Calculated properties

InAl$_{3}$N$_{2}$As$_{2}$ [No. 160]
functional: MACE-MPA-0 (machine-learned potential)
formation enthalpy: -0.45 eV/atom

SnGe$_{2}$STe$_{2}$ [No. 44]
functional: vdW-DF2
remark: doubtful: it includes the strain energy of another functional's geometry
formation enthalpy: -0.17 eV/atom

BeCd2Te3 [Cmc21]
functional: DFT-r2SCAN
formation enthalpy: -0.51 eV/atom

Sc$_{4}$AuCu$_{2}$Zn [No. 166]
functional: rMS-RPBEl
remark: doubtful: it includes the strain energy of another functional's geometry
formation enthalpy: -0.47 eV/atom

Cd$_{3}$Be$_{3}$SSe$_{5}$ [No. 8]
functional: DFT-r2SCAN
formation enthalpy: -0.78 eV/atom

BaCaCdP$_{2}$ [No. 36]
functional: PET-OMat-S (machine-learned potential)
formation enthalpy: -0.94 eV/atom

LaZnPTe [No. 166]
functional: HSE06+D3(BJ)
remark: doubtful: it includes the strain energy of another functional's geometry
formation enthalpy: -1.01 eV/atom

Sb$_{9}$Se$_{4}$S$_{2}$ [No. 2]
functional: DFT-PBEsol
formation enthalpy: -0.12 eV/atom

LiAlSe2 (lithium aluminum selenide) [R3m]
functional: SevenNet-0 (machine-learned potential)
formation enthalpy: -1.00 eV/atom

ScPd$_{2}$Ga [No. 63]
functional: MACE-MPA-0 (machine-learned potential)
formation enthalpy: -0.86 eV/atom

Mn$_{5}$B$_{2}$ [No. 15]
functional: DFT (LDA)
remark: doubtful: it includes the strain energy of another functional's geometry
formation enthalpy: -0.31 eV/atom

C6H10INO2 [P-1]
functional: DFT (LDA)
remark: doubtful: it includes the strain energy of another functional's geometry
formation enthalpy: -0.48 eV/atom

CaZrO3 [Amm2]
functional: DFT-r2SCAN
formation enthalpy: -3.50 eV/atom
experiment: CaZrO3 (Pnma): formation enthalpy = -1767 kJ/mol (298 K, Kubaschewski's thermochemical tables)

W$_{2}$VSe$_{4}$Te$_{2}$ [No. 156]
functional: SevenNet-l3i5 (machine-learned potential)
remark: doubtful: it includes the strain energy of another functional's geometry
formation enthalpy: -0.46 eV/atom

Mg2NbSb3 [Cmcm]
functional: SevenNet-l3i5 (machine-learned potential)
formation enthalpy: -0.10 eV/atom

ScAgSe$_{2}$ [No. 156]
functional: rSCAN
remark: doubtful: it includes the strain energy of another functional's geometry
formation enthalpy: -1.26 eV/atom